DFT results

GaAsP2Se6 (P21), -2% biaxial strain in the (100) plane | LDA | calculated bandgap energy: 0.41 eV
Al6N3PAs2 (Cm), -4.5% uniaxial strain along [001], other dimensions held | revPBE+D3(BJ) | E_strain: 16.82 meV per atom | uniaxial stress (+ tensile, − compressive): -8.203 GPa
PtNi3Al4 (P4/mmm), +5.4% shear strain between [001] and [110] | LDA (VWN) | DOS within ~0.2 eV of EF: 0.402 states/eV per atom
Al3As2Sb (P3m1) | GGA-PBEsol (remark: without LO-TO splitting) | maximum zone-center phonon frequency (no LO-TO splitting): 368 cm-1
Ca5Cr2BiO10 (I4/mmm) | r²SCAN | largest local magnetic moment (spin contribution): 2.280 μ_B
MgSc2C2 (P-6m2), +1% biaxial strain in the (0001) plane | HSE | calculated bandgap energy: 0.73 eV
Si3C2Ge (Imm2), -2% biaxial strain in the (001) plane | r²SCAN | longest Si–X distance (X = first-shell neighbor): 1.922 Å | (001) out-of-plane strain: 1.421 %
Ba2ZrSnO6 (P4/mmm), +1% biaxial strain in the (001) plane | GGA-PBEsol (remark: doubtful) | hole effective mass (harmonic mean over directions): 1.129 mₑ
ZrPtS4 (P2/m) | PBE+D3(BJ) | density: 5.829 g/cm^3 | mean NN distance: 2.449 Å | a: 5.625 Å | lattice parameter b: 3.609 Å | lattice parameter c: 5.825 Å | β (conventional cell): 92.91 deg
Ga4As3P (P-43m) | CHGNet 0.3.0 (machine-learned potential) | G_Hill: 8.77 GPa | Young's modulus E in the Hill approximation: 24.93 GPa | elastic stiffness constant C11: 61.21 GPa | elastic stiffness constant C12: 47.92 GPa | elastic stiffness constant C44: 10.57 GPa | VRH Poisson's ratio: 0.421
Ti2NbCN2 (P3m1) | GGA-PBEsol | mean atomic volume: 9.9 Å3/atom
Cs2GeCl6 (Fm-3m), -2.25% biaxial strain in the (001) plane | PET-MAD-S 1.6 (machine-learned potential) (remark: without LO-TO splitting) | maximum zone-center phonon frequency (no LO-TO splitting): 296 cm-1
SnGe9 (R3m), -3.6% uniaxial strain along [1-100] | r²SCAN (remark: doubtful: the k-mesh, or the interpolation on it, may be too coarse) | DOS within ~0.2 eV of EF: 0.035 states/eV per atom
MgTm4Fe (F-43m) | GGA-PBE | a: 13.37 Å
CaF2 (Fm-3m) | GGA-PBEsol | lowest zone-center optical phonon frequency (negative if imaginary): 250.9 cm-1 | direction-averaged optical dielectric constant: 2.318 [expt.: electronic permittivity 2.06 (fluorite, above 10^12 Hz)]
MoCo (R-3m), +1.5% biaxial strain in the (0001) plane | GGA-PBEsol | magnetic moment: 0.00 μ_B/atom
Li2Br3 (R-3c) | GGA-PBEsol | DOS within ~0.2 eV of EF: 1.042 states/eV per atom
ZnTe (F-43m), +1% biaxial strain in the (001) plane | GGA-PBEsol | mean atomic volume: 28.1 Å3/atom [expt.: unstrained ZnTe (F-43m): volume 28.22 Å³/atom (diffraction)]
A-type Y2O3, at 5 GPa | PBE+SOC | hole effective mass (harmonic mean over directions): 0.895 mₑ
Zn2ZrTiO6 (C2/m), +1% biaxial strain in the (001) plane | GGA-PBE | mean atomic volume: 13.0 Å3/atom
BaSrZr2O6 (I-42m) | WC (remark: doubtful) | hole effective mass (harmonic mean over directions): 2.696 mₑ
CoFe (Cmmm), at 2 GPa | GGA-PBEsol | DOS within ~0.2 eV of EF: 0.919 states/eV per atom | average Fermi velocity: 3.548 10⁵ m/s | spin polarisation near the Fermi level: -61.32 % | largest local magnetic moment (spin contribution): 2.510 μ_B [expt.: CoFe (ordered CsCl type, Pm-3m) at ambient pressure: ordered moment 3.05 μB (for Fe, approximate)]
Al7P3As4 (C2), -2% biaxial strain in the (001) plane | GGA-PBE | a: 12.34 Å | lattice parameter b: 5.521 Å | lattice parameter c: 9.052 Å | density: 3.166 g/cm^3 | mean NN distance: 2.391 Å | shortest As nearest-neighbour distance: 2.444 Å
HfMoNbS6 (P3m1) | PBE+D3(BJ) | mean atomic volume: 18.7 Å3/atom
Y2Sc2AlN5 (Cm), -2.4% uniaxial strain along [100] | GGA-PBEsol | a: 9.880 Å | lattice parameter b: 4.640 Å | lattice parameter c: 7.108 Å | density: 5.064 g/cm^3 | mean NN distance: 2.124 Å | shortest Al nearest-neighbour distance: 1.998 Å
GaN, -1% biaxial strain in the (0001) plane | GFN1-xTB (tight binding) | mean atomic volume: 12.8 Å3/atom [expt.: unstrained GaN (P63mc): volume 11.52 Å³/atom (diffraction)]
BaSnS2 (P21/c), +1% biaxial strain in the (010) plane | LDA | me*: 0.35 mₑ
Ge (Cmcm) | GGA-PBE | compression modulus: 49 GPa [expt.: Ge (Fd-3m): bulk modulus 75.2 GPa (single crystal, 298 K, from single-crystal stiffnesses)]
Cs2NiO2 (I4/mmm) | GGA-PBEsol | largest local magnetic moment (spin contribution): 1.181 μ_B
WMoO6 (Cmm2), started as Cmm2 (form 1) | PBE0@PBE | calculated minimum direct band gap: 3.326 eV
Sn3Si5 (P3m1) | GGA-PBE | DOS within ~0.2 eV of EF: 0.229 states/eV per atom
CuPt-ordered InGaAs2 | MACE-MPA-0 (machine-learned potential) | mean atomic volume: 26.8 Å3/atom